First-principles data

VRu2IrO8 [Imm2], external pressure of 10 GPa
functional: PBEsol
volume: 9.9 Å³/atom

2H-WSe2 [P63/mmc], +3% biaxial strain in the (0001) plane
functional: r²SCAN+rVV10
volume: 21.6 Å³/atom
observed: unstrained WSe2 (P63/mmc): volume = 20.15 Å³/atom (diffraction)

ordered Ba0.5Sr0.5ZrO3 [Pmm2]
functional: MACE-MPA-0 (machine-learned potential)
volume: 15.1 Å³/atom

ThIrZn [P-62m]
functional: r2SCAN
volume: 20.4 Å³/atom

Fe2PtNi [Pmmm]
functional: MACE-MPA-0 (machine-learned potential)
volume: 12.9 Å³/atom

ordered Hf0.5Zr0.5N [P-6m2], biaxially strained by +2.4% in the (0001) plane
functional: LDA
volume: 11.8 Å³/atom

SnMoS3Se [P3m1], external pressure of 6 GPa
functional: r²SCAN+rVV10
volume: 19.1 Å³/atom

TaNb2AsO10 [Amm2]
functional: PBE
volume: 16.3 Å³/atom